Nb3ZrCN3 (Pm), +1.2% biaxial strain in the (001) plane | GGA-PBEsol | a 5.320 Å | lattice parameter b 3.066 Å | lattice parameter c 5.424 Å | mass density 7.956 g/cc | mean nearest-neighbour (NN) spacing 2.205 Å | d_min(Zr–first shell) 2.257 Å
LaYAl2O6 (I-42m) | GGA-PBEsol | a 5.262 Å | lattice parameter c 7.546 Å | mass density 6.004 g/cc | mean nearest-neighbour (NN) spacing 1.995 Å | d_min(Y–first shell) 2.328 Å | d_max from Y to its first coordination shell 2.631 Å
CuCl2, atomically thin sheet, -3% uniaxial strain in its plane, at right angles to a shortest lattice vector | GGA-PBE (remark: doubtful) | a 3.288 Å
EuZnGa3 (Pm-3m) | PBE+U | a 6.767 Å
Nb2VN3 (P-6m2), at 4 GPa | DFT-LDA | a 2.847 Å | lattice parameter c 8.266 Å | mass density 7.979 g/cc | mean nearest-neighbour (NN) spacing 2.128 Å | d_min(V–first shell) 2.077 Å | d_max from V to its first coordination shell 2.077 Å
Ti2VMoN2 (Imm2), +1% uniaxial strain along [010] | r²SCAN | a 4.025 Å | lattice parameter b 4.296 Å | lattice parameter c 8.307 Å | mass density 6.257 g/cc | mean nearest-neighbour (NN) spacing 2.007 Å | d_min(Ti–first shell) 2.013 Å
ScGe2SbTe5 (P3m1), -0.75% biaxial strain in the (0001) plane | rev-vdW-DF2 | a 4.183 Å | lattice parameter c 17.18 Å | mass density 6.061 g/cc | mean nearest-neighbour (NN) spacing 2.923 Å | d_min(Te–first shell) 2.879 Å | d_max from Te to its first coordination shell 3.263 Å
Nb8CN7 (P-3m1) | GGA-PBE | a 5.994 Å | lattice parameter c 5.533 Å | mass density 8.230 g/cc | mean nearest-neighbour (NN) spacing 2.209 Å | d_min(Nb–first shell) 2.206 Å | d_max from Nb to its first coordination shell 2.223 Å
InGaPAs (P-4m2), -1.2% biaxial strain in the (110) plane | GGA-PBE | a 4.126 Å | lattice parameter c 11.61 Å | mass density 4.884 g/cc | mean nearest-neighbour (NN) spacing 2.492 Å | d_min(Ga–first shell) 2.436 Å | d_max from Ga to its first coordination shell 2.482 Å
MnFeAl12 (Amm2) | GGA-PBE | a 8.816 Å | lattice parameter b 7.474 Å | lattice parameter c 6.459 Å
NbWS3Te (P3m1), -1.6% biaxial strain in the (0001) plane | PBE+D3(BJ) | a 3.259 Å | lattice parameter c 12.31 Å | mass density 7.340 g/cc | mean nearest-neighbour (NN) spacing 2.480 Å | d_min(Te–first shell) 2.716 Å | d_max from Te to its first coordination shell 2.716 Å
rutile MoO2, -3% uniaxial strain along [110] | GGA-PBE | a 4.594 Å | lattice parameter c 3.237 Å | mass density 6.222 g/cc | mean nearest-neighbour (NN) spacing 1.990 Å | d_min(Mo–first shell) 1.965 Å | d_max from Mo to its first coordination shell 2.063 Å [lab value: unstrained MoO2 (P42/mnm): a = 4.847, c = 2.814 Å (diffraction); unstrained MoO2 (monoclinic (distorted rutile), P21/c): density 6.5 g/cm³]
Mn2ReCSn (P4/mmm) | GGA-PBEsol | a 3.900 Å | lattice parameter c 4.080 Å | mass density 11.42 g/cc | mean nearest-neighbour (NN) spacing 2.129 Å | d_min(Mn–first shell) 1.950 Å | d_max from Mn to its first coordination shell 1.950 Å
ordered W0.75Mo0.25S2 (P-6m2) | rev-vdW-DF2 | a 3.169 Å | lattice parameter c 24.76 Å | mass density 6.970 g/cc | mean nearest-neighbour (NN) spacing 2.415 Å
ordered Hf0.75Zr0.25O2 (Pmm2), at 2 GPa | GGA-PBEsol | a 3.562 Å | lattice parameter b 7.124 Å | lattice parameter c 5.143 Å | mass density 9.601 g/cc | mean nearest-neighbour (NN) spacing 2.063 Å | d_min(Hf–first shell) 2.061 Å
AlH3 (Pnnm), -3% biaxial strain in the (010) plane | GGA-PBEsol | a 5.262 Å | lattice parameter b 7.474 Å | lattice parameter c 5.579 Å | mass density 1.363 g/cc | mean nearest-neighbour (NN) spacing 1.695 Å | d_min(Al–first shell) 1.663 Å [lab value: AlH3 (Pnnm): a = 5.381, b = 7.356, c = 5.775 Å (synchrotron X-ray powder diffraction, on the paper's own axes); unstrained AlH3 (α, R-3c): density 1.477 g/cm³]
CdCo2O3 (C2/m), +1% biaxial strain in the (001) plane | GGA-PBE | a 5.601 Å | lattice parameter b 3.167 Å | lattice parameter c 7.309 Å | mass density 7.131 g/cc | mean nearest-neighbour (NN) spacing 2.126 Å | d_min(Cd–first shell) 2.367 Å
breathing pyrochlore CuGaCr4S8, -2% uniaxial strain along [111] | GGA-PBE | a 9.944 Å | mass density 4.040 g/cc | mean nearest-neighbour (NN) spacing 2.324 Å | d_min(Cr–first shell) 2.365 Å | d_max from Cr to its first coordination shell 2.439 Å [lab value: unstrained CuGaCr4S8 (cubic breathing pyrochlore (A-site ordered spinel), F-43m): a = 9.907 Å (35 K, powder XRD)]
InAuPdSn (F-43m) | r²SCAN | a 6.848 Å | mass density 11.10 g/cc | mean nearest-neighbour (NN) spacing 2.965 Å
PbSiGe2 (P3m1) | GGA-PBE | a 4.199 Å | lattice parameter c 7.090 Å | mass density 5.838 g/cc | mean nearest-neighbour (NN) spacing 2.517 Å | d_min(Pb–first shell) 2.687 Å | d_max from Pb to its first coordination shell 2.785 Å
NaCrSSe (R3m) | GGA-PBE | a 3.679 Å | lattice parameter c 20.01 Å | mass density 3.950 g/cc | mean nearest-neighbour (NN) spacing 2.578 Å
ordered PtGe0.5Si0.5 (Pmma), -1% biaxial strain in the (001) plane | r²SCAN | a 4.900 Å | lattice parameter b 4.906 Å | lattice parameter c 5.027 Å | mass density 13.49 g/cc | mean nearest-neighbour (NN) spacing 2.479 Å | d_min(Ge–first shell) 2.477 Å
PbGe2Te3 (Immm) | r²SCAN | a 4.338 Å | lattice parameter b 6.190 Å | lattice parameter c 13.16 Å | mass density 6.911 g/cc | mean nearest-neighbour (NN) spacing 3.004 Å
ordered Mg0.5Zn0.5Te (P1), Cm order with 58% unlike pairs | GGA-PBE | a 4.464 Å | lattice parameter b 7.747 Å | lattice parameter c 7.795 Å | mass density 4.503 g/cc | mean nearest-neighbour (NN) spacing 2.709 Å